Ce3Si6N11 (P4bm, No. 100) was studied in DFT-HSE06, where its theoretical electronic band gap equals 3.53 eV. MoSiO5 (P4/n) was studied in r²SCAN+U, where its shear modulus G equals 43 GPa and its Young's modulus (Y) equals 94 GPa. Co8Al (I4/mmm, No. 139) was studied in DFT-r2SCAN, where its theoretical electronic band gap equals 0.00 eV. Within DFT-PBEsol, RaCd30S31 (R-3, No. 148) is found to have a bulk modulus B_0 of 78 GPa. A (110) slab of ordered W0.5Mo0.5B (I4_1md, No. 109) was studied in DFT-r2SCAN, where its specific surface energy equals 2.66 J/m2. ZnGa2SiN4 (Pmn2_1, No. 31) was studied in DFT-r2SCAN, where its ΔE_f equals -0.81 eV atom⁻¹. Within DFT-r2SCAN, LiAuAl (F-43m, No. 216) is found to have a bulk modulus B_0 of 68 GPa. Ag3BeAlSi4O12 (Cc, No. 9) was studied in DFT-HSE06, where its ΔE_f equals -2.28 eV atom⁻¹. Within DFT-r2SCAN, Mg3Mo2Al18 (Fd-3m) is found to have a mean formation energy of a set of vacancies of 0.68 eV. Within r²SCAN+rVV10, InBrCl2 (Cccm) is found to have a conduction-band density of states effective mass of 0.47 m₀, a density of states effective mass of holes m_dh of 2.63 m₀, a minimum interband spacing to the next-higher band over near-edge electron states of 0.06 eV, a lightest principal electron mass of 0.39 m₀, a largest principal value of the conduction-band effective mass tensor of 0.56 m₀ and a splitting between the spin-up and spin-down conduction band minima of 0.00 eV. FeGa (Pnma, No. 62) was studied in DFT-r2SCAN, where its mass density equals 8.00 g/cm3, its decomposition energy ΔE_d (compound minus competing phases) equals 86 meV atom⁻¹, its energy of cohesion equals 3.79 eV atom⁻¹ and its electronic DOS g(E_F) equals 0.50 per eV per atom. Within DFT-r2SCAN, Zr7ReB16 (P6/mmm, No. 191) is found to have a bulk modulus B_0 of 252 GPa. Within DFT-r2SCAN, NiHf11O24 (P2, No. 3) is found to have a V/N of 11.9 A^3/atom. Th7Zr3O20 (P-1, No. 2) was studied in DFT-HSE06, where its theoretical electronic band gap equals 5.85 eV. Ba5Bi6TeCl30 (C2, No. 5) was studied in HSEsol, where its V/N equals 32.3 A^3/atom. Within DD-r²SCANH with spin-orbit coupling, BaGeF6 (R-3m, No. 166) is found to have an excess of the smallest direct bandgap over the fundamental bandgap at the DD-r2SCANH level of 0.00 eV. CoNiBeSi (P4mm) was studied in DFT-r2SCAN, where its shear modulus G equals 105 GPa and its Young's modulus (Y) equals 271 GPa. A (01-12) slab of Sr3Ir2O9 (R-3c, No. 167) was studied in DFT-r2SCAN, where its specific surface energy equals 0.50 J/m2. KBaScPoO6 (F-43m, No. 216) was studied in DFT-r2SCAN, where its bulk modulus B_0 equals 133 GPa. The (001) surface of Cd2Zn4(NH2)3F9 (Cmc21) was studied in DFT-r2SCAN (remark: may be polar), where its specific surface energy equals 0.54 J/m2. Within DFT-r2SCAN, Na6SiO4(O2)2 (P2_1/m, No. 11) is found to have a mass density of 2.39 g/cm3, a decomposition energy ΔE_d (compound minus competing phases) of 94 meV atom⁻¹ and an energy of cohesion of 3.87 eV atom⁻¹. A (101) slab of LiZnGeO2(BO3) (Pbam, No. 55) was studied in DFT-r2SCAN, where its specific surface energy equals 1.13 J/m2. W2MoGe (P4/nmm, No. 129) was studied in DFT-r2SCAN, where its mass density equals 14.38 g/cm3, its energy of cohesion equals 6.40 eV atom⁻¹ and its electronic DOS g(E_F) equals 0.19 per eV per atom. Within DFT-r2SCAN, CaPd2Ga (Fm-3m, No. 225) is found to have a V/N of 17.4 A^3/atom. Zr3Ta2N6 (R-3m, No. 166) was studied in DFT-r2SCAN, where its ΔE_f equals -1.50 eV atom⁻¹. FeTaO4 (Pmma, No. 51) was studied in r²SCAN+U, where its V/N equals 12.5 A^3/atom. As measured, Li2SiO3 (Cmc21) has a volume of 9.83 Å³/atom (298 K, diffraction). Within DFT-HSE06, Li2SiO3 (Cmc2_1, No. 36) is found to have a V/N of 9.8 A^3/atom. Within HSEsol, PbCu16Be7Ge8Te32 (P-4, No. 81) is found to have a net magnetic moment μ of 0.00 Bohr magnetons per atom. Sr2AuAs (Fm-3m, No. 225) was studied in r²SCAN+rVV10, where its V/N equals 27.0 A^3/atom. Within DFT-r2SCAN, Mg15Pt16 (P4/mmm, No. 123) (spin-unpolarized) is found to have a ΔE_f of -0.85 eV atom⁻¹. Within DFT-HSE06, Cd2Ga2S5 (C2, No. 5) is found to have a theoretical electronic band gap of 2.88 eV. NiCoTe4 (P2/m, No. 10) was studied in DFT-r2SCAN, where its V/N equals 22.7 A^3/atom.